Bi$_3$K$_5$Sr$_2$ (I4/mmm) by vdW-DF => V/N 45.9 Å3/atom
trigonal lithium niobate by MS2 => V/N 10.7 Å3/atom; vs expt.: volume 10.61 Å³/atom (293 K, diffraction)